We ran a hybrid's calculation of manganese's light (HSE06 ΔSCF on r2SCAN+U's structure, scaled to measurement) on Cs3MgCl5 in I4/mcm and found that its energy of Mn²⁺'s emission is 2.26 eV. When the (100) surface of Mg3CdV4F16 in Cmmm is calculated with r2SCAN+U, the surface energy is 0.7 J/m². When strontium orthoborate (Sr3(BO3)2) in R-3c is calculated with PBEsol, the bulk modulus is 77 GPa. When scandium orthotantalate (ScTaO4) in P21/c is calculated with r2SCAN, the energy of formation is -3.5 eV per atom. When FrLi3Al8Sb4Te8 in I-4m2 is calculated with r2SCAN+D4, the density is 4.43 g/cm³ and the energy above competing phases is 27 meV/atom. When the Sr9Bi2Te6(010) surface in P-1 is calculated with r2SCAN+rVV10 (remark: may be polar), the surface energy is 0.7 J/m². When the AcNbO4(001) surface in I-4 is calculated with r2SCAN+rVV10, the ionization potential is 6.9 eV. We ran r2SCAN on the CuSiP2(101) surface in I-42d and found that its surface energy is 0.9 J/m². We ran the study of doping limits (r2SCAN, against HSE06's band edges) on zinc carbodiimide (ZnCN2) in I-42d and found that its n-type doping limit below the conduction-band bottom is 0.80 eV, its p-type doping limit above the valence-band top is 1.21 eV and its higher doping limit is 1.21 eV. When the CaF2-type platinum dialuminide(110) surface is calculated with r2SCAN, the surface energy is 1.5 J/m². When the MgIrB(20-21) surface in P6222 is calculated with r2SCAN, the surface energy is 1.7 J/m². We ran LDA on Sc5Pd4Pt5ZnSn4 in I-4 and found that its net moment is 0.0 μB per atom. When Ca3MgO4 in Pm-3m is calculated with r2SCAN, the energy of formation is -3.0 eV per atom. In experiments on LaN (Fm-3m), the formation enthalpy is -72 kcal/mol (NaCl type). When B1 lanthanum mononitride is calculated with r2SCAN, the energy of formation is -1.5 eV per atom. When Nb3Pd2Pt5Au2 in Cm is calculated with r2SCAN, the energy of formation is -0.5 eV per atom. When AlGeS3 in R-3 is calculated with optB86b-vdW, the energy of formation is -0.7 eV per atom.